First-principles data

At the DFT (r2SCAN) level, Fe₂CdO₄ (space group I4₁/amd) (under +4.5% shear between [110] and [001]) shows a largest spin moment on one atom of 4.081 μB, an energy relative to the unstrained cell of 5.311 meV/atom and a shear stress of 3.191 GPa.
According to DFT-PBEsol, Mn2Cu3Ni3 (space group P-4m2) has a largest spin moment on one atom of 3.543 μB.
According to DFT-PBEsol, a sheet of TiVS4 (remark: doubtful) has a largest spin moment on one atom of 0.168 μB.
At the r²SCAN+rVV10 level, Al₂TiLa₃O₉ (space group Cmmm) (remark: doubtful) shows a largest spin moment on one atom of 0.703 μB.
At the DFT-PBE level, In₇Co₂La (space group I4/mmm) shows a largest spin moment on one atom of 0.460 μB.
At the LAK level, MnS (space group Cmc2₁) shows a largest spin moment on one atom of 4.295 μB. When MnS (α, Fm-3m) is measured, the ordered moment is 5 μB (for Mn, low temperature, neutron diffraction).
According to PBE+U, MnRbCsO₃ (space group Cmce) has a largest spin moment on one atom of 3.130 μB.
According to PBE+U, PdMnF₄ (space group I4/mcm) has a largest spin moment on one atom of 4.690 μB.
According to HSE03, FeOCl (space group P2/c) has a largest spin moment on one atom of 3.875 μB.
At the DFT (r2SCAN) level, Mo₃MnLi₂O₈ (space group P6₃mc) shows a largest spin moment on one atom of 4.463 μB.
At the WC level, SbFeO₂F₂ (space group C2/c) shows a largest spin moment on one atom of 3.881 μB.
According to PBE+U, ordered K₀.₅Na₃.₅CoO₃ (space group C2/m) has a largest spin moment on one atom of 2.560 μB.
At the DFT (r2SCAN) level, FeBe₃RbF₉ (space group P1) shows a largest spin moment on one atom of 3.730 μB.
At the DFT-PBE level, ordered Ba₀.₅Sr₀.₅MnO₃ (space group P6̄m2) (FM) shows a largest spin moment on one atom of 2.445 μB.
According to DFT (r2SCAN), CuK₂F₄ (space group C2/m) (cell parameters taken from K₂AgF₄) has a largest spin moment on one atom of 0.752 μB.
According to DFT-PBE, Fe₃Zr₂Ge (space group P6₃/mmc) has a largest spin moment on one atom of 1.710 μB.
At the HSEsol level, TaFeBa₂O₆ (space group P4/mmm) (FM) shows a largest spin moment on one atom of 4.228 μB.
At the r²SCAN+rVV10 level, wolframite-type WNiO₄ (+1% uniaxial strain parallel to [100]) (remark: not the ground state) shows a largest spin moment on one atom of 1.648 μB. As measured, WNiO4 (P2/c) has an ordered moment of 2.25 μB (for Ni, by neutron diffraction, on a single crystal).
At the DFT (r2SCAN) level, Ga₄V₂O₉ (space group Pbam) shows a largest spin moment on one atom of 1.860 μB.
At the r²SCAN+rVV10 level, MnCdS₂ (space group P3m1) (cell parameters taken from CdMnSe₂) shows a largest spin moment on one atom of 4.507 μB.
According to SCAN, MnTe (space group P6₃/mmc) (pressure: 0.5 GPa) has a largest spin moment on one atom of 4.094 μB. In experiments on MnTe (P63/mmc) at ambient pressure, the ordered moment is 4.35 μB (single crystal, for Mn, single-crystal neutron diffraction at 90 K).
At the DFT (r2SCAN) level, olivine MnLiPO₄ (uniaxial ε_[001] = +3%, ε_⊥ = 0) (remark: not the ground state) shows a largest spin moment on one atom of 4.581 μB. Experimentally, unstrained MnLiPO4 (olivine, Pnma) has an ordered moment of 5.2 μB (for Mn, neutron diffraction).
At the DFT-PBE level, NaCrTeS4 (space group P2/m) shows a largest spin moment on one atom of 2.860 μB.
According to DFT-PBE, ZrCr4Si2 (space group P42/mnm) has a largest spin moment on one atom of 0.000 μB.
At the PBE+U level, Tl₂RhEuSi₂ (space group Imma) shows a largest spin moment on one atom of 6.750 μB.
According to DFT-PBE, Nb6V3Ni3C2 (space group Imm2) has a largest spin moment on one atom of 0.000 μB.
According to DFT (LDA), MoLi₄O₄ (space group I4/m) (remark: doubtful: the k-mesh, or the interpolation on it, may be too coarse) has a largest spin moment on one atom of 0.251 μB.
According to DFT-PBEsol, karelianite (V₂O₃) (pressure: 15 GPa) (remark: doubtful: differences from other cells or methods may come from unequal k-meshes, smearings or other settings) has a largest spin moment on one atom of 0.746 μB. When V2O3 (R-3c) at ambient pressure is measured, the ordered moment is 1.2 μB (for V).
At the DFT-PBE level, Fe₄ZrAs₂ (space group P4₂/mnm) shows a largest spin moment on one atom of 1.760 μB.
According to hybrid DFT (HSE06), Mn3O4 (space group I41/amd) (+2% biaxial strain in the (100) plane) (remark: not the ground state) has a largest spin moment on one atom of 4.027 μB. Experimentally, unstrained Mn3O4 (hausmannite, I41/amd) has an ordered moment of 3.05 μB (for Mn, 29 K, octahedral B site).
According to PBE+U, MnCdO₂ (space group C2/m) (+0.8% uniaxial strain parallel to [100]) (remark: doubtful) has a largest spin moment on one atom of 4.663 μB, an energy relative to the unstrained cell of 0.373 meV/atom and a uniaxial stress, positive in tension of 1.159 GPa.
At the DFT (r2SCAN) level, PbMn₄O₈ (space group C2/m) shows a largest spin moment on one atom of 4.170 μB.